Simulation summary

Q: What does r²SCAN give for BaCa3Rh6Cu2 (R3m)?
A: The atomic volume is 17.9 Å^3/atom.

Q: What does BEEF-vdW give for WMo3S4Te4 (P-6m2)?
A: The atomic volume is 22.9 Å^3/atom.

Task: estimate the rMS-RPBEl result for CaCoGe (P4/nmm) (at p = 6 GPa).
Answer: atomic volume 17.6 Å^3/atom

Q: What does r²SCAN give for Nb4CoPtAl6 (P-3m1)?
A: The atomic volume is 15.1 Å^3/atom.

Q: What does HSE06 give for L12 HfPt3 (Pm-3m)?
A: The atomic volume is 16.0 Å^3/atom.
Experiment gives HfPt3 (P63/mmc) a volume of 15.83 Å³/atom (diffraction).

Task: estimate the HSE12s result for Y5HfN6 (C2/m) (at 15 GPa).
Answer: atomic volume 12.9 Å^3/atom

Q: What does PET-OMAD-S (machine-learned potential) give for chalcopyrite CuBS2?
A: The atomic volume is 13.8 Å^3/atom.

Task: estimate the LDA result for Cs2NaAlI6 (P-3m1).
Answer: atomic volume 38.5 Å^3/atom

Q: What does HSE06 give for Y2Sc2BiTe3 (Cmmm)?
A: The atomic volume is 27.7 Å^3/atom.

Q: What does PBEsol give for ZrMn2Pd9 (P4/mmm) (-1.2% uniaxial strain parallel to [100])?
A: The atomic volume is 14.7 Å^3/atom.

Task: estimate the PET-OMAD-S (machine-learned potential) result for Cu2SnSeS2 (Cc).
Answer: atomic volume 20.5 Å^3/atom

Task: estimate the r²SCAN result for ordered Sn0.25Si0.75O2 (C2) (+4.5% biaxial strain parallel to (001)).
Answer: atomic volume 16.6 Å^3/atom

Q: What does PBEsol give for Pb2MgReO6 (Fm-3m)?
A: The atomic volume is 12.4 Å^3/atom.

Q: What does PBEsol give for WSi (P2_13)?
A: The atomic volume is 14.3 Å^3/atom.

Task: estimate the PBEsol result for Ni6Al5Si (Cmmm).
Answer: atomic volume 11.6 Å^3/atom

Q: What does HSE06 give for BaCu2TiS4 (I222) (at 4.5 GPa)?
A: The atomic volume is 20.7 Å^3/atom.